[DFT (r2SCAN)] Ca-Mg-Pb compound Ca5MgPb3 (P3m1, trigonal): computed minimum direct band gap = 0.87 eV
[r²SCANh] TlIO3 (R3m, rhombohedral): computed band gap = 3.88 eV
[DFT (r2SCAN)] TlTaS3 (thallium tantalum sulfide) (P63mc, hexagonal): volume = 25.3 Å³ per atom; vs experiment: TlTaS3 (Pnma): volume = 22.97 Å³/atom (diffraction)
[DFT (r2SCAN)] CsFeCuAs2 (P4/nmm): formation energy per atom = -0.29 eV atom⁻¹
[DFT (r2SCAN)] Co3Be2P (P212121): ρ = 6.64 g/cm3, energy relative to competing phases = 111 meV/atom, cohesive energy = 4.48 eV atom⁻¹, N(E_F) = 0.32 per eV per atom
[hybrid DFT (HSE06)] AgNbO3 (Cmcm): computed band gap = 2.42 eV; vs experiment: AgNbO3 (phase not stated): band gap = 2.8 eV (approximate)
[hybrid DFT (HSE06)] LuOF (P21/c): computed minimum direct band gap = 6.55 eV
[r²SCAN+U] AgNiF4 (silver nickel fluoride) (P2/c, monoclinic): formation energy per atom = -1.78 eV atom⁻¹